## strontium metaplumbate (Imma, no. 74)
r²SCAN results
calculated band gap: 0.64 eV
measured: SrPbO3 (Pnma): band gap = 1.76 eV (optical)

## NbAg3O4 (C2/c, no. 15)
PBEsol results
calculated band gap: 0.91 eV

## sodium tetraselenophosphate (P-421c, no. 114), (0 0 1) slab, 11.2 Å thick
PBE0@PBE results
calculated band gap: 3.21 eV

## PbLa6Mg (P1, no. 1)
PBE results
calculated band gap: 0.00 eV

## HfTi4N5 (I4/m), (001) surface, 8.7 Å film
PBEsol results
calculated band gap: 0.00 eV

## MoSSe (Cm), sheet, 2 layers
HSE06@PBE results
calculated band gap: 1.59 eV
measured: MoSSe (P3m1): band gap = 1.96 eV (film, 1 layer, 13 K, scanning tunnelling spectroscopy)

## AlGa2BAs4 (P3m1, no. 156), (11-20) slab, 7.7 Å thick
r²SCAN results
calculated band gap: 1.40 eV

## lithium vanadium oxyfluoride (C2/m, no. 12)
PBEsol results
calculated band gap: 0.00 eV